With hybrid DFT (HSE06), we obtain for Al₂SiO₄F₂ in No. 62 a ΔE_f of -3.28 eV per atom. Experimentally, it has a formation enthalpy of -3084 kJ/mol (topaz, powder, 298.15 K, oxide-melt solution calorimetry with ancillary data).
With hybrid DFT (HSE06), we obtain for ScAl4N5 in R3m a calculated band-gap energy of 4.50 eV. As measured, Sc0.20Al0.80N (wurtzite, P63mc) has a band gap of 5.4 eV (film, optical absorption).
Calculations on a (010) slab of Zn₃SbTe₂ in No. 36 with r2SCAN+rVV10 yield a work function Φ of 5.44 eV.
With r2SCAN+U, we obtain for NaLaCo₂O₅ in No. 62 a compression modulus of 156 GPa.